First-principles data

cubic double perovskite AlSr2SbO6 (+1.5% uniaxial strain along [110]) was studied in GGA-PBE, where its E_strain equals 2.031 meV atom⁻¹ and its uniaxial tensile stress (negative in compression) equals 3.776 GPa.
Within GGA-PBE, Cu4In3Sn (space group Pmm2) (+2.4% uniaxial strain along [001]) is found to have a theoretical electronic band gap of 0.00 eV.
Within PBE+D3(BJ), PdS2 (space group P63/mmc) is found to have a cell volume per atom of 20.1 A^3/atom. Measurements on PdS2 (Pbca) find a volume of 18.99 Å³/atom (diffraction).
ordered Co2Ge0.5Si0.5 (space group R-3m) was studied in PET-OMat-S (machine-learned potential), where its E_f equals -0.06 eV per atom.
Within r²SCAN, AgInO (space group Cmme) is found to have a cell volume per atom of 19.1 A^3/atom.
Zn3Mn (space group P63/mmc) was studied in PET-OMat-S (machine-learned potential), where its cell volume per atom equals 14.0 A^3/atom. Measurements on Zn3Mn (Pm-3m) find a volume of 14.38 Å³/atom (diffraction).
α-MgCl2 (space group R-3m) (+1.2% biaxial strain in the (0001) plane) was studied in PBE+D3(BJ), where its strain perpendicular to the (0001) plane equals -0.768 %.
AlCoAg (space group I4mm) (+4.5% biaxial strain in the (001) plane) was studied in GGA-PBE, where its wavenumber of the lowest-lying optical phonon at the Brillouin zone centre (negative if imaginary) equals 128.4 cm⁻¹.